Calculated properties

| compound | space group | system | experiment | theory | volume [Å³/atom] |
|---|---|---|---|---|---|
| tetragonal InAlP2 | P-4m2 | +1.6% uniaxial strain along [110] | - | DFT-PBEsol | 23 |
| rhombohedral GeTe | - | +1% biaxial strain in the (0001) plane | unstrained GeTe (Fm-3m): volume 26.81 Å³/atom (diffraction) | DFT-PBEsol | 26 |
| L11 NiCu | - | - | - | EAM (force field) | 11 |
| AlBP2 | P-4m2 | - | - | DFT (r2SCAN) | 16 |
| wurtzite MgSe | - | at 6 GPa | - | MS2 | 24 |
| GaP | - | - | volume 20.24 Å³/atom (diffraction) | DFT-PBEsol | 20 |
| rock-salt TiC | - | +1.6% biaxial strain in the (001) plane | unstrained TiC (Fm-3m): volume 10.13 Å³/atom (diffraction) | MEAM (force field) | 11 |
| Li3Au | Fm-3m | - | volume 15.64 Å³/atom (diffraction) | SCAN | 15 |
| Si2GeSn | Pmm2 | - | - | DFT-PBEsol | 24 |
| Nb | - | - | volume 17.98 Å³/atom (diffraction) | LAK | 19 |
| trigonal VZr2CN2 | P3m1 | - | - | PET-OMAD-S (machine-learned potential) | 11 |
| ZnSe | - | - | volume 22.76 Å³/atom (diffraction) | DFT-PBEsol | 22 |
| cubic Li2MgTl | Fm-3m | - | volume 19.68 Å³/atom (diffraction) | DFT (LDA) | 18 |
| hcp Ag | - | started as hcp | volume 17.81 Å³/atom (diffraction) | PBE+D3(BJ) | 17 |
| zinc-blende BeSe | F-43m | - | - | DFT-PBE | 17 |
| rutile MgF2 | - | - | volume 10.88 Å³/atom (diffraction) | PET-OMAD-S (machine-learned potential) | 11 |
| rhombohedral BaSr2Al3Ge3H3 | R3 | - | - | PET-OMAD-S (machine-learned potential) | 19 |
| tetragonal Cd3STe2 | I-4m2 | - | - | DFT-PBE | 33 |
| tetragonal Hf2Si | I4/mcm | - | - | DFT (LDA) | 18 |
| B2 RhAl | Pm-3m | at 3 GPa | - | DFT (r2SCAN) | 13 |
| α-Ti | P63/mmc | -2.4% biaxial strain in the (0001) plane | unstrained Ti (P63/mmc): volume 17.66 Å³/atom (diffraction) | spline MEAM (force field) | 17 |
| tetragonal CaGe2 | I4/mmm | - | - | DFT (r2SCAN) | 25 |
| HfTiSi2 | P4/mmm | - | - | DFT-PBEsol | 17 |
| rhombohedral BeZnSeTe | R3m | - | - | DFT-PBEsol | 22 |
| tetragonal TiTaCN | P4/mmm | - | - | DFT-PBE | 10 |
| 2H-SiC | P63mc | at 3 GPa | SiC (P63mc) at ambient pressure: volume 10.34 Å³/atom (diffraction) | DFT-PBEsol | 10 |
| cubic CsNa3F4 | Pm-3m | - | - | DFT-PBE | 19 |
| MoB | P-6m2 | - | MoB (I41/amd): volume 10.23 Å³/atom (diffraction) | DFT (r2SCAN) | 11 |
| cubic Rb | Im-3m | at 6 GPa | Rb (Im-3m) at ambient pressure: volume 88.70 Å³/atom (90 K, diffraction) | DFT (LDA) | 42 |
| hexagonal diamond Si | - | +1% biaxial strain in the (0001) plane | unstrained Si (Fd-3m): volume 20.02 Å³/atom (298 K, diffraction) | PET-OMAD-S (machine-learned potential) | 20 |
| Cu | - | -0.75% biaxial strain in the (001) plane | unstrained Cu (Fm-3m): volume 11.81 Å³/atom (diffraction) | DFT-PBE | 12 |
| rock-salt CdTe | - | - | CdTe (F-43m): volume 34.01 Å³/atom (diffraction) | DFT (r2SCAN) | 28 |